Formula & Space group & Case & Method & Result & expt. \\
\hline
Pd$_{2}$Pt$_{3}$Ga$_{2}$ & #12 & - & r2SCAN meta-GGA & unscreened plasma energy of free electrons 4.89 eV; least unscreened plasma energy over polarisations 4.46 eV; plasmonic quality −ε1/ε2 at 633 nm 0.30; sunlight absorbed by an opaque piece 37 %; daylight through a 10 nm film 24 %; width of hyperbolic range 0.00 eV & - \\
Cu$_{3}$NiO(PO$_{4}$)$_{2}$ & #14 & - & r2SCAN+U & hole mass (at 2° from c) 19 m_e; hole mass (along b) 21 m_e & - \\
Cs$_{2}$S$_{2}$O$_{8}$ (cesium persulfate) & #14 & - & r2SCAN meta-GGA & elastic constant (C11) 30.2 GPa; elastic constant (C12) 14.3 GPa; elastic constant (C13) 16.0 GPa; elastic constant (C22) 18.8 GPa; elastic constant (C23) 10.6 GPa; elastic constant (C33) 36.1 GPa & - \\
K$_{4}$PbF$_{6}$ & #167 & - & r2SCAN shifted to the HSE06 gap & onset of direct absorption at 1 per μm 6.21 eV; computed onset above band gap 0.06 eV; onset of direct absorption at 10 per μm 6.22 eV; direct absorption at 589 nm 0.00 per μm; efficiency of an ideal solar cell 0.5 μm thick by direct absorption 0.0 % & - \\
CsKGeS$_{3}$ & #12 & - & HSE06 hybrid DFT & computed least direct gap 3.45 eV; computed band gap with spin-orbit coupling 3.36 eV & - \\
C18H12O14Yb2 & P-1 & - & r2SCAN+rVV10 & mean Bader charge (Yb) 2.28 e; mean Bader charge (H) 0.27 e; mean Bader charge (C) 0.56 e; mean Bader charge (O) -1.28 e & - \\
ScZrMo$_{2}$C$_{3}$ & #8 & - & r2SCAN meta-GGA & mean Bader charge (Sc) 1.67 e; mean Bader charge (Zr) 1.78 e; mean Bader charge (Mo) 0.90 e; mean Bader charge (C) -1.75 e & - \\
GeSbSe$_{2}$I & #12 & Sb-121 Mossbauer data & r2SCAN+rVV10 & isomer shift against InSb (Sb) -6.06 mm/s; quadrupole coupling (Sb) 7.23 mm/s; field gradient Vzz (Sb) -16.5 ×10²¹ V/m²; field gradient's asymmetry (Sb) 0.02 & - \\
CrB-type NdPt & - & - & r2SCAN meta-GGA & elastic constant (C44) 41.5 GPa; elastic constant (C55) 42.3 GPa; elastic constant (C66) 25.1 GPa & - \\
MgIr$_{2}$Al & #123 & - & r2SCAN meta-GGA & quadrupole coupling size (Al) 2.25 MHz; highest NQR line (Al) 0.676 MHz & - \\
CuSeCl & #64 & - & r2SCAN+rVV10 & electron mass within layers 0.39 m_e; electron density of states mass 2.6 m_e; effective density of conduction states at 300 K 1e+20 per cm³; distance to the next conduction band of its spin 0.00 eV; hole mass 0.49 m_e; hole mass within layers 0.34 m_e & - \\
C$_{12}$H$_{8}$Ag$_{2}$FeN$_{8}$ & #15 & - & r2SCAN+rVV10 & electron mass (at 20° from [101]) 2.5 m_e; electron mass (along b) 20 m_e; electron mass (at 15° from [10−1]) 44 m_e & - \\
CsLa(SeO$_{4}$)$_{2}$ & #147 & - & r2SCAN meta-GGA & nearest neighbours (Se–O) 1.62 Å; nearest neighbours (La–O) 2.40 Å; nearest neighbours (Cs–O) 3.34 Å & - \\
YVNi2Sn2 & Pmn21 & - & r2SCAN meta-GGA & distance to the next valence band 0.03 eV & - \\
BiZrGe$_{2}$O$_{8}$ & #119 & - & r2SCAN meta-GGA & nearest neighbours (Ge–O) 1.75 Å; nearest neighbours (Zr–O) 2.15 Å; nearest neighbours (Bi–O) 2.23 Å & - \\
matlockite-type barium fluorobromide & #129 & - & r2SCAN meta-GGA & r2SCAN gap without the coupling 5.38 eV & band gap = 8.3 eV (excitation spectrum threshold) \\
TiGa$_{2}$Al & #139 & - & r2SCAN meta-GGA & plasma frequency 4.57 eV; rms Fermi velocity 5.85 ×10⁵ m/s; resistivity times mean free path 14.5 ×10⁻¹⁶ Ω m²; lowest plasma frequency 4.41 eV; highest plasma frequency 4.65 eV; resistivity times mean free path along best axis 13.9 ×10⁻¹⁶ Ω m² & - \\
K$_{2}$MgInCl$_{6}$ & #166 & - & r2SCAN+rVV10 & mean Bader charge (K) 0.90 e; mean Bader charge (Mg) 1.73 e; mean Bader charge (In) 1.27 e; mean Bader charge (Cl) -0.80 e & - \\
CaIrSiO6 & P-31c & - & r2SCAN meta-GGA & bulk modulus 131 GPa & - \\
Nb$_{2}$F$_{13}$ & #2 & - & r2SCAN+rVV10 & bulk over shear modulus 1.77; longitudinal sound speed 2.55 km/s; transverse sound speed 1.45 km/s; mean sound speed 1.61 km/s; Debye temperature 201 K; minimum lattice thermal conductivity 0.54 W/(m K) & - \\
CsIrWO$_{6}$ & #74 & - & r2SCAN meta-GGA & nearest neighbours (W–O) 1.89 Å; nearest neighbours (Ir–O) 1.92 Å; nearest neighbours (Cs–O) 3.13 Å & - \\
C28H40NiO2P2 & P-1 & - & r2SCAN+rVV10 & shear modulus 4.7 GPa; Young's modulus 12.1 GPa; Poisson ratio 0.29; density 1.33 g/cm³; hydrostatic bulk modulus 9.3 GPa; universal anisotropy index 3.2 & - \\
YNb$_{2}$Ge$_{2}$ & #139 & - & r2SCAN meta-GGA & states at the Fermi level 0.31 per eV per atom & - \\
KPb$_{2}$Cl$_{5}$ (potassium lead chloride) & #14 & - & r2SCAN+rVV10 & energy above hull 0.0 meV/atom; cohesive energy 3.40 eV/atom; density 4.87 g/cm³; formation energy with spin-orbit coupling -1.608 eV/atom & density = 4.63 g/cm³ (monoclinic) \\